Computed values

HgCl2 (space group P-3m1), (0001) surface by r2SCAN+rVV10 => ionization potential (semilocal DFT) 7.93 eV, electron affinity χ from a semilocal functional 5.45 eV
HfO2: monoclinic HfO2 with 1 F, 3 O and 1 Si added, and 1 Hf removed, in charge state −1, structure 1189ac by PBEsol => energy referenced to the starting point -2.13 eV
ZnSnAs2P12 (space group Pnma) by DFT (PBEsol) => E_f -0.1 eV per atom
Ca(N3)2 (calcium diazide) (space group Fddd) by hybrid DFT (HSE06) => theoretical electronic band gap 4.8 eV
palladium (111) surface capped with Ag3Pd (100 Pa, 100 °C) by PBE => lowest swap energy with the first subsurface layer 0.13 eV, activation barrier for the O + H reaction 0.75 eV, energy barrier for the OH + H reaction 0.75 eV, log10 of the cleaning time in s -1.20
NiNb2Se6 (space group P-3m1) by r2SCAN+rVV10 => mass per unit volume 6.32 g cm⁻³, ΔE vs. competing phases 20 meV per atom, E_coh per atom 4.63 eV per atom, electronic DOS g(EF) 0.47 per eV per atom
Pb2PdCl6 (space group C2/m) by DFT (r2SCAN) => volume per atom 28 A^3/atom
B2 ruthenium monoaluminide(1 1 0) surface (space group Pm-3m) by RPBE => E_ads(N) from RPBE -0.45 eV, energy of adsorption of CO (GGA-RPBE) -1.95 eV, RPBE adsorption energy difference ΔE_N − ΔE_CO 1.49 eV
scheelite-type barium tungsten oxide (space group I41/a) by PET-OMat, on slabs that it relaxed and DFT didn't => weighted surface energy of the Wulff shape (slabs relaxed by MLIP only) 0.39 J/m², A_hkl/A_total of the dominant {hkl} form in the Wulff construction (MLIP-only slab relaxation) 40 %, equilibrium crystal shape (ECS) flatness with MLFF-only slab relaxation 1.26, equilibrium morphology elongation from slabs optimized solely with a machine-learned force field 1, equilibrium morphology sphericity from slabs optimized solely with a machine learning force field 0.92
perovskite sodium magnesium hydride by hybrid DFT (HSE06) => theoretical lowest direct bandgap 4.57 eV
Li3SbO4 (lithium orthoantimonate) (space group P2/c) by DD-r2SCANH with spin-orbit coupling => excess of the smallest direct bandgap over the fundamental bandgap at the DD-r2SCANH level 0.14 eV
Rb2MgCl4 (space group I4/mmm) by DFT (r2SCAN) => mass per unit volume 2.77 g cm⁻³, ΔE vs. competing phases -5 meV per atom, E_coh per atom 3.45 eV per atom
SrSc2Sb (space group Cmcm) by r2SCAN+rVV10 (remark: the magnetic order is undecided) => largest local moment 0.35 μ_B, spontaneous magnetization 0.08 T, unsigned degree of spin polarisation at EF 3 %, min(E_non-FM) − EFM 0.0 meV per magnetic atom
BaLaCuO4 (space group C2/m) by DFT (r2SCAN) => magnetization M 0.0 μB per atom
scheelite-type CsTcO4 (space group I41/a) by DFT (r2SCAN) => E_f -1.9 eV per atom
AsI3 (arsenous iodide) (space group R-3) by HSE06+D3 => volume per atom 36 A^3/atom [experiment: volume = 40.19 Å³/atom (diffraction)]